DFT results

- CaAuP in Amm2: AM05 theoretical band gap 0.00 eV
- Ca2Rh3Cu in R-3m: PBEsol theoretical band gap 0.00 eV
- hexagonal molybdenum monophosphide, [11-20], [0001] shear strain component = +3.6%: LDA theoretical band gap 0.00 eV [experimental value: unstrained MoP (P-6m2): band gap 0 eV (a metal, no gap)]
- CsRb2InBr4 in P2/m, +3.6% uniaxial strain along [010], other dimensions held: HSE06 theoretical band gap 4.02 eV